DFT results

When the (100) face of La2Pr2O4Se3 (Amm2) is calculated with the study of adsorption in HSE06 (starting from r2SCAN's structures), the HSE06-calculated hydrogen adsorption energy ΔE_H is 0.04 eV. When magnesium tin iodide (MgSnI4) (P2/c) is calculated with r2SCAN+rVV10, the formation enthalpy is -0.86 eV atom⁻¹. When NaBaPt intermetallic (F-43m) is calculated with PBE, the average volume per atom is 33.0 Å^3/atom. When RhCuZn2 (P4/mmm) is calculated with LDA, the formation enthalpy is -0.34 eV atom⁻¹. We ran r²SCAN on HfMoGe (Pnma) and found that its net magnetization is 0.00 μB/atom. We ran r²SCAN on cesium barium rhodium germanide (CsBaRh4Ge4) (P4/nmm) and found that its D_calc is 6.94 g/cm^3, its decomposition energy (negative if stable) is 7 meV/atom, its E_coh is 4.65 eV atom⁻¹ and its DOS(E_F) is 0.26 per eV per atom. We ran r2SCAN+rVV10 on Ba2ZnN2 (Ibam) and found that its formation enthalpy is -0.46 eV atom⁻¹. We ran r²SCAN on ScSb2O4Cl (P4/mmm) and found that its average volume per atom is 14.7 Å^3/atom. When Tl2SeO3 (P-3m1) is calculated with r2SCAN+rVV10, the formation enthalpy is -0.89 eV atom⁻¹. We ran r²SCAN on Y2ZnO3S (P63mc) and found that its formation enthalpy is -2.98 eV atom⁻¹. In experiments on PbCu2SiS4 (α, trigonal), the density is 5.0664 g/cm³ (calculated from X-ray cell). When PbCu2SiS4 (P3121) is calculated with r²SCAN, the D_calc is 5.11 g/cm^3, the decomposition energy (negative if stable) is 16 meV/atom and the E_coh is 3.96 eV atom⁻¹. We ran r²SCAN on ThSiTe (P4/nmm) and found that its average volume per atom is 27.1 Å^3/atom. When silver protactinium telluride (Ag3PaTe4) (P-43m) is calculated with HSE06, the calculated band gap is 1.19 eV. When rubidium ytterbium silicide (Rb2Yb5Si12) (P-4m2) is calculated with r2SCAN+rVV10, the net magnetization is 0.00 μB/atom. When Zr5Ge2Si (Cmcm) is calculated with r²SCAN, the D_calc is 6.64 g/cm^3, the decomposition energy (negative if stable) is 6 meV/atom, the E_coh is 5.98 eV atom⁻¹ and the DOS(E_F) is 0.41 per eV per atom. When lithium aluminum tungsten oxide (LiAlW2O8) (C2/c) is calculated with r²SCAN, the D_calc is 7.09 g/cm^3 and the E_coh is 6.22 eV atom⁻¹. When 10^20.11 cm⁻³ Na-doped SnS from growth at 600 °C and anion share 0.3 is calculated with VASP (PBEsol with hybrid band edges), the log10 hole carrier concentration (cm-3) is 20.10, the acceptor ionisation energy is 0.00140 eV, the base-10 logarithm of the compensating charge per cubic centimeter is 18.09, the base-10 logarithm of the equilibrium solubility in cm⁻³ is 20.18 and the dopant supersaturation is -0.0295 eV. When Ca4Al6O13 (I-43m) is measured, the volume is 15.12 Å³/atom (diffraction). We ran r²SCAN on Ca4Al6O13 (I-43m) and found that its average volume per atom is 14.8 Å^3/atom. We ran r²SCAN on the (210) face of tantalum ruthenium carbide (TaRu3C) (Pm-3m) and found that its E_surf is 2.17 J/m^2. We ran LDA on strontium scandium rhodium oxide (Sr3ScRhO6) (R-3c) and found that its average volume per atom is 12.8 Å^3/atom. When the (001) face of magnesium osmium silicide (MgOsSi) (Pnma) is calculated with PET-MAD, the machine learning force field (MLFF) energy of nondissociative N2 adsorption at MLFF-relaxed geometries is -0.69 eV. In the lab, LaRhIn2 (Cmcm) shows a volume of 22.85 Å³/atom (diffraction). We ran r²SCAN on LaRhIn2 intermetallic (Cmcm) and found that its average volume per atom is 23.2 Å^3/atom. We ran PBEsol on −2%-strained GaN heterostructure with two AlN monolayers and then four GaN/AlN monolayer pairs, a top layer of HfN and indium in plane 2 of the channel (remark: planes in order from the GaN) and found that its mean height of the potential barrier is 0.979 eV, its smallest buckling amplitude among the nitride planes is 0.59 Å, its depth of the 2DEG is 3.56 Å and its subband spacing is 1.02 eV. When the (11-21) face of hexagonal YSi2 is calculated with PBE, the E_surf is 0.69 J/m^2.